DFT results

We ran DFT-PBEsol on zinc silicate (Zn2SiO4) in R-3, rhombohedral and found that its bulk modulus is 133 GPa.
When indium(III) phosphide (InP) is calculated with r2SCANh, the volume per atom is 25.6 Å³/atom. As measured, it has a volume of 25.03 Å³/atom (diffraction).
When O9Pb2Re2 in C2/c, monoclinic is calculated with hybrid DFT (HSE06), the computed smallest direct band-gap energy Eg,dir is 4.02 eV and the computed band gap with SOC is 3.83 eV.
We ran r2SCAN+U on bismuth chromite (BiCrO3) in P-1, triclinic and found that its enthalpy of formation is -1.88 eV atom⁻¹.
When Te4TlY in P4/nbm, tetragonal is calculated with r2SCAN+rVV10, the volume per atom is 32.9 Å³/atom.
We ran DFT (r2SCAN) on B3BiC3LuPtSc in R3, rhombohedral and found that its enthalpy of formation is -0.49 eV atom⁻¹.
When the AlIn3Se10Ti2(201) surface in Cm, monoclinic is calculated with r2SCAN+rVV10 (remark: perhaps lowered by a distortion), the surface energy is 0.35 J/m².
When the Mg2O3Ti(-213) surface in P-1, triclinic is calculated with DFT (r2SCAN), the ionisation energy is 2.10 eV.
When Ba2CaBi2 in Pnma is calculated with r2SCAN+rVV10, harmonic, the r2SCAN frequency of the lowest optical mode at Γ (negative values denote imaginary frequencies) is 19 1/cm, the maximum Γ-point phonon frequency ω_max (r²SCAN, no non-analytic term correction) is 197 1/cm, the min. cell-doubling phonon freq. (r2SCAN, imaginary as negative) is 4 1/cm, the max. imag. phonon freq. (r2SCAN, listed as negative, 0 if none) is 0 1/cm, the maximum phonon energy ħω_max (r²SCAN) is 203 1/cm and the first moment of the normalized r2SCAN phonon density of states is 86 1/cm.
When B2GeNiO6 in R-3, rhombohedral (temperature: 300, mass of: Ge, mass: 118.7) is calculated with Boltzmann equation in r2SCAN+U, with Ge's mass set to 118.7 (remark: without scattering by spins), the lattice thermal conductivity along the b axis at 300 K (BTE, r2SCAN+U) with the atomic mass of one element modified is 21.20 W/(m K) and the κL along c at 300 K (r2SCAN+U BTE, modified mass for one element) is 15.09 W/(m K).
We ran r2SCAN+rVV10 on AgScTe2 in P-3m1, trigonal and found that its bulk modulus is 60 GPa.
When IrPtSe3Te in Pnma, orthorhombic is calculated with DFT (r2SCAN), the volume per atom is 23.4 Å³/atom.